Calculated properties

Within r2SCAN, the neutral point defect Fᵢ in rhombohedral KInS₂ (space group R-3m, rhombohedral) (periodic cell with 28 atoms) is found to have a total magnetization of the cell of 1 μB and a maximum site-projected spin moment of 0.070 μB. The neutral point defect V_O in spinel Ni₂GeO₄ (28-atom supercell, referenced to the pure elements) was studied in r2SCAN+rVV10 (remark: doubtful: it includes the strain energy of another functional's geometry), where its formation energy equals 4.17 eV. Within MACE-MPA-0 (machine-learned potential), the point defect C_N (site 2 of 3) in rhombohedral YSc₄N₅ (space group R-3m, rhombohedral) (1-in-15 replacement) is found to have an energy of substitution of 3.38 eV. Within PBE+D3(BJ), a (110)-oriented zincblende GaSb surface (space group F-43m, cubic) (slab thickness = 4.3 Å) is found to have an E_vac − E_CBM of 3.85 eV. Experiment gives it an electron affinity of 4.06 eV (single crystal, (110) face, photoelectric threshold minus gap). Within PBEsol, a (010)-oriented monoclinic YScN₂ surface (space group C2/m, monoclinic) (slab thickness = 8.3 Å) is found to have an E_vac − E_CBM of 2.70 eV. Heusler FeCo₂Ge was studied in PBEsol, where its lattice parameter a equals 5.649 Å, its density ρ equals 9.079 g/cc, its average distance from each atom to its closest neighbor equals 2.446 Å and its smallest interatomic separation equals 2.446 Å. Measurements on it find a = 5.738 Å. Within revPBE+D3(BJ), a (10-10)-oriented trigonal Cu₂InGaO₄ surface (space group P-3m1, trigonal) (slab thickness = 13.6 Å) (remark: doubtful: it includes the strain energy of another functional's geometry) is found to have a γ_surf of 1.05 J m⁻². Within PBEsol, a (010)-oriented orthorhombic Ni₂GeSi surface (space group Pmn2₁, orthorhombic) (slab thickness = 10.5 Å) is found to have a γ_surf of 1.97 J m⁻². Within PBEsol, a (001)-oriented rocksalt CdSe surface (slab thickness = 8.6 Å) is found to have an electron work function of 5.14 eV. Within HSE06, SiO2 (space group Pna21) is found to have a computed minimum direct energy gap of 7.397 eV. Experiment gives SiO2 (P42/mnm) an optical gap of 8.75 eV (single crystal, 290 K, optical absorption threshold). A (10-10) film of La (~10 Å thick, outermost La replaced by Li) was studied in r2SCAN+rVV10, where its electronic DOS in a window of about ±0.2 eV centered on the Fermi energy equals 1.159 states/eV per atom. Within PBE, the (001) surface of bcc Fe (space group Im-3m) (4.3 Å film) is found to have an average distance from each atom to its closest neighbor of 2.448 Å, a slab thickness d between the centres of the outermost atoms of 2.812 Å and a smallest interatomic separation of 2.448 Å. Within HSE06, Co3Al2GeO8 (space group Imm2) is found to have a maximum site-projected spin moment of 2.507 μB. A (001) film of TaC (~13 Å thick) was studied in PBE, where its electron work function equals 3.63 eV. In2AlAs3 (space group Cc) was studied in MACE-MPA-0 (machine-learned potential), where its mean atomic volume equals 27.4 Å³ per atom. The neutral point defect Sᵢ in trigonal SnPtSSe₃ (space group P3m1, trigonal) (24-atom supercell, referenced to the pure elements) was studied in SevenNet-l3i5 (machine-learned potential) (remark: doubtful: it includes the strain energy of another functional's geometry), where its formation energy equals 1.80 eV.